| crystal | space group | system | experimental value | method | remark | result |
|---|---|---|---|---|---|---|
| zinc-blende BeS | F-43m | -2% uniaxial strain along [001] | - | DFT (PBEsol) | doubtful: the k-points may have missed a band edge, or a crossing of bands | computed lowest direct bandgap 5.480 eV |
| Ag2CrInO4 | C2/m | - | - | optB86b-vdW+U | not the ground state | computed band gap 0.93 eV |
| Ca2Ag2Al | Immm | - | - | r2SCAN meta-GGA | - | enthalpy of formation -0.34 eV atom⁻¹ |
| triclinic ZnCd5S4Te2 | P1 | - | - | DFT (PBEsol) | - | enthalpy of formation -0.55 eV atom⁻¹ |
| hexagonal MgMoN2 | P63/mmc | +1% strain applied along the [0001] axis | unstrained MgMoN2 (P63/mmc): a = 2.911, c = 10.55 Å (powder XRD) | r2SCAN meta-GGA | - | a-axis length 2.906 Å; unit cell dimension c 10.63 Å; ρ_calc 6.333 g/cc; mean nearest-neighbour distance 2.131 Å; minimum first-shell distance around N 2.120 Å; d_max from N to its first coordination shell 2.161 Å |
| orthorhombic TaNb2MoCo2 | Fmm2 | - | - | DFT (PBEsol) | - | enthalpy of formation -0.18 eV atom⁻¹ |
| Ba2HfO4 | Pbam | - | - | WC | - | computed lowest direct bandgap 2.997 eV |
| tetragonal V3ZnCu | I4mm | - | - | r2SCAN meta-GGA | - | enthalpy of formation -0.01 eV atom⁻¹ |
| monoclinic Ag2CdGeSe2Te2 | C2 | -1% strain applied along the [010] axis | - | DFT (PBEsol) | without LO-TO splitting | highest optical phonon frequency at Γ 249 cm-1 |
| triclinic SnZrI5Cl | P1 | - | - | PET-OMAD-S (machine-learned potential) | - | Voigt–Reuss–Hill shear modulus 8.57 GPa; aggregate Young's modulus Y (VRH) 21.19 GPa; highest zone-center phonon frequency of the computed cell 314.4 cm-1; mixing enthalpy with respect to R-3 SnZrCl6 and R-3 SnZrI6 2.115 meV atom⁻¹; Poisson's ratio (Voigt–Reuss–Hill average) 0.237; vL (polycrystal) 2.254 km s⁻¹ |
| RbNiAsF6 | P3 | - | - | CHGNet 0.3.0 (machine-learned potential) | doubtful; without LO-TO splitting | highest optical phonon frequency at Γ 551 cm-1 |
| In2BiAs | I-42d | - | - | PET-OMAD-S (machine-learned potential) | - | lowest zone-centre optic mode frequency (negative when imaginary) 27.72 cm-1; average κL at 300 K 3.245 W/(m·K); in-plane (⊥ c) lattice thermal conductivity at 300 K 3.331 W/(m·K); c-axis κ_lat at 300 K 3.073 W/(m·K); directionally averaged lattice thermal conductivity at 300 K without isotope scattering 3.246 W/(m·K) |
| monoclinic Cs2CaZn2Se3S | Cm | - | - | HSE06 hybrid DFT | - | ρ_calc 4.418 g/cc; mean nearest-neighbour distance 2.752 Å; a-axis length 15.95 Å; unit-cell edge length b 4.186 Å; unit cell dimension c 8.386 Å; conventional-cell β 108.7 ° |
| monoclinic CaY3Pt4Cd2 | C2 | - | - | PET-OMAD-S (machine-learned potential) | - | bulk modulus B 101 GPa |
| Rh2In2Sn | P-3m1 | - | - | r2SCAN meta-GGA | - | ρ0 × λ (∥ c) 17.80 10⁻¹⁶ Ω m² |
| trigonal Mg3HgZn2Te6 | P3m1 | - | - | DFT (PBEsol) | - | orientationally averaged effective hole mass (harmonic average) 0.227 m_e; Voigt–Reuss–Hill shear modulus 14.01 GPa; aggregate Young's modulus Y (VRH) 37.69 GPa; C11 59.66 GPa; C12 31.53 GPa |